Calculated properties

Calculations on VMoW$_{2}$O$_{8}$ (Cmm2) with r2SCAN yield a volume of 11 Å³ per atom.

Calculations on FeSbO4 (Cmmm) with r2SCAN yield a volume of 11 Å³ per atom.

With HSE06, we obtain for delafossite ScAgO2 (R-3m) a volume of 14 Å³ per atom.

With r2SCAN, we obtain for Sc$_{4}$STe$_{5}$ (C2/m) a volume of 28 Å³ per atom.

Calculations on V4MoPt5 (P4/mmm) with CHGNet 0.3.0 (machine-learned potential) yield a volume of 15 Å³ per atom.

With PET-OMat-S (machine-learned potential), we obtain for CaPt3P (I4mm) a volume of 18 Å³ per atom.

With r2SCAN, we obtain for SnBe$_{2}$SiSbAs$_{3}$ (P1) a volume of 22 Å³ per atom.

Calculations on Ga$_{6}$In$_{2}$CdZn$_{3}$Sr$_{3}$ (C2) with PBEsol yield a volume of 21 Å³ per atom.

With PBEsol, we obtain for ZnCdMgTe$_{3}$ (Imm2) a volume of 32 Å³ per atom.

With r2SCAN, we obtain for Mg$_{4}$Cu$_{4}$Au (I4/mmm) a volume of 15 Å³ per atom.

Calculations on Zr$_{4}$Ca$_{3}$SrO$_{12}$ (P$\bar{4}$2m) with rigid-ion Morse (force field) yield a volume of 14 Å³ per atom.

Calculations on Ga$_{2}$In$_{2}$Ti$_{2}$Ca (Imm2) with r2SCAN yield a volume of 20 Å³ per atom.

With MACE-MPA-0 (machine-learned potential), we obtain for CoNi2Zn (R-3m) a volume of 12 Å³ per atom.

With r2SCAN+SOC, we obtain for antifluorite Rb2O (Fm-3m) a volume of 26 Å³ per atom. Measurements on it find a volume of 25.52 Å³/atom (diffraction).

Calculations on TeSeO$_{4}$ (Ima2) with MACE-MPA-0 (machine-learned potential) yield a volume of 17 Å³ per atom. Experimentally, TeSeO4 (P1) has a volume of 15.14 Å³/atom (diffraction).

With SevenNet-l3i5 (machine-learned potential), we obtain for K$_{2}$GeF$_{6}$ (Fm$\bar{3}$m) a volume of 16 Å³ per atom. When K2GeF6 (P-3m1) is measured, the volume is 14.13 Å³/atom (diffraction).

Calculations on KIrSe2 (R-3m) with PET-OMAD-S (machine-learned potential) yield a volume of 22 Å³ per atom.

Calculations on CdZn$_{3}$RhY (R3m) with PET-OMat-S (machine-learned potential) yield a volume of 17 Å³ per atom.

With r2SCAN, we obtain for Sn$_{5}$SSe$_{4}$ (I4/mmm) a volume of 27 Å³ per atom.

Calculations on CuCd2GaTe2S2 (C2) with r2SCAN yield a volume of 26 Å³ per atom.

With r2SCAN, we obtain for Mn4PSb3 (Pm) (remark: doubtful: it relaxed to a cell whose proportions differ from the given one's by over 8%) a volume of 20 Å³ per atom.

Calculations on CaSrO$_{2}$ (P4/mmm) with r2SCAN yield a volume of 16 Å³ per atom.

With PET-OMAD-S (machine-learned potential), we obtain for Pt$_{2}$LaGe (Pnma) a volume of 19 Å³ per atom.

With r2SCAN, we obtain for Ga$_{6}$NSb$_{3}$As$_{2}$ (Pm) a volume of 24 Å³ per atom.

With HSE06, we obtain for Ga$_{3}$InSr$_{2}$O$_{8}$ (R$\bar{3}$m) a volume of 13 Å³ per atom.

Calculations on Pt$_{3}$Fe$_{2}$V (P4/mmm) with PET-OMat-S (machine-learned potential) yield a volume of 14 Å³ per atom.

With PBEsol, we obtain for CrTl$_{2}$AgCl$_{6}$ (C2/m) a volume of 24 Å³ per atom.

With r2SCAN, we obtain for VSc$_{2}$AsO$_{8}$ (I$\bar{4}$m2) a volume of 12 Å³ per atom.

Calculations on HgMgSrBaN (Pmmm) with BEEF-vdW yield a volume of 27 Å³ per atom.

With PET-OMat-S (machine-learned potential), we obtain for ZnIr$_{3}$Sc$_{2}$ (P$\bar{3}$m1) a volume of 16 Å³ per atom.

Calculations on Y$_{3}$LaO$_{6}$ (Cm) with r2SCAN yield a volume of 14 Å³ per atom.

Calculations on Y2Ge2O7 (P43212) with PBEsol yield a volume of 13 Å³ per atom. Measurements on Y2Ge2O7 (P43212) find a volume of 13.02 Å³/atom (diffraction).